Computed values

1. Rb3Cl2Br (P-6m2, hexagonal), [0001] axis strained uniaxially by +1.2%: DFT (PBE) cell volume per atom 39.6 Å^3/atom
2. NiAs-type NiTe (P63/mmc, hexagonal): rSCAN cell volume per atom 18.2 Å^3/atom; vs experimental value: volume 18.15 Å³/atom (diffraction)
3. Sb4S3Se3 (Pm, monoclinic), [010] axis strained uniaxially by +0.5%: PBE+D3(BJ) cell volume per atom 25.0 Å^3/atom
4. B2NP (R3m, rhombohedral), (0001) biaxial strain, ε = -1%: DFT (PBE) cell volume per atom 8.7 Å^3/atom
5. TiTaSiGe (Pmmm): PET-OMAD-S (machine-learned potential) cell volume per atom 15.5 Å^3/atom
6. Mo3ReS8 (Imm2), -2.4% uniaxial strain along [100]: DFT-LDA cell volume per atom 16.4 Å^3/atom
7. HfMoN2 (P4/mmm): DFT (PBEsol) cell volume per atom 10.6 Å^3/atom
8. rhombohedral GaLaO3 (R-3c, rhombohedral), [0001] axis strained uniaxially by +1.5%: PET-OMat-S (machine-learned potential) cell volume per atom 12.3 Å^3/atom; vs experimental value: unstrained GaLaO3 (R-3c): volume 11.91 Å³/atom (diffraction)
9. Cs5AgTe3 (P-62m): DFT (PBEsol) cell volume per atom 52.3 Å^3/atom
10. wurtzite LiCl: DFT (PBE) cell volume per atom 21.2 Å^3/atom; vs experimental value: LiCl (Fm-3m): volume 17.00 Å³/atom (diffraction)
11. In4PAs2Sb (R3m, rhombohedral), (0001) biaxial strain, ε = +2%: DFT-LDA cell volume per atom 29.2 Å^3/atom
12. AlGaIn2O6 (Cm, monoclinic), [010] axis strained uniaxially by -2%: MACE-MPA-0+D3(BJ) (machine-learned potential) cell volume per atom 11.7 Å^3/atom
13. Al3CuCo3Pt (P4mm, tetragonal): DFT (PBE) cell volume per atom 12.2 Å^3/atom
14. CdSbAlS4 (I-4, tetragonal), at 4.5 GPa: PET-OMat-S (machine-learned potential) cell volume per atom 23.1 Å^3/atom
15. SnSiC2 (R3m, rhombohedral): DFT (PBEsol) cell volume per atom 13.0 Å^3/atom
16. Ga2AgLi (P2/m, monoclinic): DFT (r2SCAN) cell volume per atom 16.0 Å^3/atom